DFT results

Formula  Space group  Case  Functional  Remark  Result  experiment
Hf3Si  -  (111) film, about 7 Å thick, with Ni for the outermost Hf  DFT (PBEsol)  -  mean distance to the nearest neighbour 2.445 Å; height between the outermost atoms 4.267 Å; distance from a replaced site to the nearest atom of the rest of the film 2.326 Å  -
Eu2PBr  R-3m  -  DFT (PBEsol)  -  volume 26.8 Å³ per atom  volume 30.39 Å³/atom (diffraction)
AuSnSb (001) surface  P2_13  thickness t = 6.6 Å  DFT (r2SCAN)  -  mean distance to the nearest neighbour 2.644 Å; distance between the film's outermost nuclei 4.782 Å  -
CoPO4  Pnma  As substituting for P, 25% As  LAK  not the ground state  net spin moment of the cell 16 μB; largest spin moment on one atom 3.151 μB  -
Pt  I4/mmm  (110) surface, 11.9 Å film  DFT (r2SCAN)  -  mean distance to the nearest neighbour 2.712 Å; distance between the film's outermost nuclei 9.510 Å; shortest distance between two atoms 2.711 Å  -
ScPdAuZn  F-43m  (110) surface, 13.5 Å film  HISS+SOC  -  calculated band gap 0.00 eV  -
SrGeV2O8  C2/m  (100) surface, 8.4 Å film  MGGAC  -  electron affinity 5.42 eV  -
Cu2ZnSiS4  Pmn21  Bi substituting for Si, 1 in 4  HISS  -  calculated widest gap near the Fermi level 1.824 eV; calculated gap between filled and empty levels 0.927 eV; net spin moment of the cell 1 μB; largest spin moment on one atom 0.166 μB  undoped Cu2ZnSiS4 (orthorhombic, wurtzite-derived, Pmn21): band gap 3.25 eV
Ta4MoCr  P4/mmm  (110) surface, 6.7 Å film  DFT (PBEsol)  -  work function 4.72 eV  -
ZrTa2WC4  I-4m2  (100) surface, 6.7 Å film  hybrid DFT (HSE06)  doubtful: it includes the strain energy of another functional's geometry  surface energy 1.51 J/m²  -
calcium orthovanadate  C2/m  Ge-on-vanadium substitution, 1-in-8 replacement  AK13  -  net spin moment of the cell 1 μB; largest spin moment on one atom 0.696 μB  -
HgZn2S2Se (11-20) surface  P3m1  thickness t = 9.9 Å  DFT-LDA  -  ionization potential 5.93 eV  -